DFT results

Within optB86b-vdW, tantalum niobium chromium carbide (Ta3Nb2CrC6) in P3m1, #156 is found to have a total magnetic moment per atom of 0.1 μB/atom. molybdenum iron iridium germanide (MoFeIrGe) in R3m, #160 was studied in PBEsol, where its total magnetic moment per atom equals 0.0 μB/atom. PbCoF4 in C2/m was studied in HSE06, where its total magnetic moment per atom equals 0.5 μB/atom. Pu4SeS3 in Pm-3m, #221 (+2.4% biaxial strain in the (001) plane, other dimensions held) was studied in LDA, where its total magnetic moment per atom equals 2.7 μB/atom. Within r2SCAN-L, FeNi8Cu2 in C2/m is found to have a total magnetic moment per atom of 0.7 μB/atom. Within LDA, rhenium zirconium selenide (ReZrSe4) in Cmmm, #65 is found to have a total magnetic moment per atom of 0.1 μB/atom. Within PBEsol, the Sc-Pd-Ni compound ScPd2Ni in P4/mmm, #123 (spins alternating (100) planes) is found to have a total magnetic moment per atom of 0.0 μB/atom. the Co-Ni-Cu compound Co3Ni2Cu in P3m1, #156 was studied in PBEsol, where its total magnetic moment per atom equals 1.0 μB/atom. Within r2SCAN, lithium manganese nitride (LiMnN) in Pmn21, #31 is found to have a total magnetic moment per atom of 0.4 μB/atom. the Rh-Co-Ag-Au compound RhCo3Ag3Au in P-4m2, #115 (on the lattice of RhCo3Ag3Cu) was studied in BEEF-vdW, where its total magnetic moment per atom equals 0.7 μB/atom. Fe2PdAl2B2 in Cmmm (-2.4% biaxial strain in the (001) plane, other dimensions held) was studied in HSE06, where its total magnetic moment per atom equals 0.5 μB/atom. Ni12In2AlGa in I4/mmm (-2.4% biaxial strain in the (001) plane, other dimensions held) was studied in PBEsol, where its total magnetic moment per atom equals 0.2 μB/atom. AlMn in P4/mmm (+1.2% biaxial strain in the (001) plane) was studied in r2SCAN (remark: not the ground state), where its total magnetic moment per atom equals 0.0 μB/atom. Within r2SCAN, titanium tantalum oxide (TiTaO4) in P2/c, #13 is found to have a total magnetic moment per atom of 0.2 μB/atom. tetramanganese nitride (Mn4N) in Pm-3m, #221 was studied in MS-PBEl, where its total magnetic moment per atom equals 2.7 μB/atom. As measured, it has a saturation moment per atom of 0.228 μB (powder, 77 K, Faraday balance). Within r2SCAN0, cesium ruthenium oxide (CsRuO3) in P21/c, #14 (remark: not the ground state; doubtful) is found to have a total magnetic moment per atom of 0.2 μB/atom. Within PBEsol, the Fe-Rh-Ag compound FeRhAg in P4/nmm, #129 (remark: not the ground state) is found to have a total magnetic moment per atom of 0.9 μB/atom. Within r2SCAN, the Mn-Pt compound Mn3Pt in P-4m2, #115 (-1.6% uniaxial strain along [100]) is found to have a total magnetic moment per atom of 0.0 μB/atom. Within LDA, VFeAs2 in Pmc21 (spins up-up-down-down) is found to have a total magnetic moment per atom of 0.0 μB/atom. the Mn-Ni-Bi compound Mn6NiBi2 in P-62m, #189 (-3% biaxial strain in the (10-10) plane) was studied in rev-vdW-DF2, where its total magnetic moment per atom equals 0.0 μB/atom. RbCoF3 in P4/mmm was studied in SCAN, where its total magnetic moment per atom equals 0.0 μB/atom. the Ru-Co-Rh compound RuCo3Rh in R3m, #160 was studied in r2SCAN, where its total magnetic moment per atom equals 1.2 μB/atom. the Mn-Pb compound MnPb4 in Fmmm, #69 (+1% biaxial strain in the (001) plane) was studied in PBEsol (remark: not the ground state), where its total magnetic moment per atom equals 0.0 μB/atom. Within optPBE-vdW, iron nickel arsenide (Fe2Ni9As) in P4/mmm, #123 is found to have a total magnetic moment per atom of 0.9 μB/atom.